First-principles data

Crystal, Space group, Case, measured, Theory, Remark, Mean atomic volume [Å³/atom]
CdAgBi, P63mc, -, -, PET-OMAD-S (machine-learned potential), -, 25
Ta5Fe, "P4/mmm, #123", +1.2% biaxial strain in the (100) plane, -, r2SCAN+rVV10, -, 17
Pb2GeSn, "P3m1, #156", -, -, LDA, -, 32
OsB, "P-6m2, #187", -, -, BLYP, -, 11
Zn6S3Se2Te, "P3m1, #156", +1.5% biaxial strain in the (0001) plane, -, SevenNet-l3i5+D3(BJ) (machine-learned potential), -, 22
PdF3, "R-3c, #167", -, volume = 12.78 Å³/atom (diffraction), optB88-vdW, -, 13
PbSbNO2, "Ima2, #46", -, -, LDA, -, 14
InGa3PSb3, "Amm2, #38", -, -, r²SCAN, -, 28
Cs2NaNbSe4, I-42m, -, -, optB88-vdW, -, 35
CsAuF5, "C2/m, #12", -, -, HISS, -, 19
BaNi2P2, "I4/mmm, #139", -, -, GGA-PBEsol, -, 18
HfTi2InC, P4/mmm, -, -, vdW-DF2, -, 17
Ba2InAl3, "Cm, #8", -, -, PET-OMat-S (machine-learned potential), -, 29
HgAl4Sb4S, "R3m, #160", -, -, WC, -, 29
AlTe, "R3m, #160", -, -, PET-OMat-S+D3(BJ) (machine-learned potential), -, 30
TaNbV3, "Cm, #8", at 6 GPa, -, HSE, -, 15
ilmenite-type SnTiO3, "R-3, #148", -, -, GGA-PBEsol, -, 15
Ag2TlBiCl6, "R3, #146", -, -, r²SCAN, -, 28
MgIr2Sn2, "P-3m1, #164", -, -, MS0, -, 18
GaAl3N2P2, P3m1, -, -, HSE, -, 15
CaGa2O4, "P21, #4", -, CaGa2O4 (P21/c): volume = 13.29 Å³/atom (diffraction), GGA-PBEsol, -, 13
Ba2SrPbPt2O6, "Cm, #8", +1.6% biaxial strain in the (010) plane, -, SevenNet-l3i5 (machine-learned potential), -, 18
Ba3Sr3B2P2O6, "P-6m2, #187", -, -, GGA-PBEsol, -, 20
MgLaScCd, "Imm2, #44", -, -, SG4, -, 26
Ti5In, "P-62m, #189", -0.5% biaxial strain in the (0001) plane, -, HSE, -, 18
AuLiCuPSe4, "I-4, #82", -, -, GGA-PBEsol, -, 22
In2PbCl2Br2, "C2/m, #12", -, -, rVV10, -, 33
FePd2Cu, "P4/mmm, #123", +1.5% uniaxial strain along [001], -, HSE, "doubtful: the cells may be in different spin or electronic states, so their differences needn't come from the stated change", 14
SrMgAgAl2, "Imm2, #44", -, -, SevenNet-l3i5 (machine-learned potential), -, 24
PbNb2O6, "C2/m, #12", -, PbNb2O6 (R3m): volume = 13.62 Å³/atom (diffraction), MACE-MPA-0 (machine-learned potential), -, 16
Ta2NbCN2, "Cm, #8", -, -, SevenNet-l3i5 (machine-learned potential), -, 11
WPd3Cu2, "P4/mmm, #123", -, -, r2SCAN+SOC, -, 14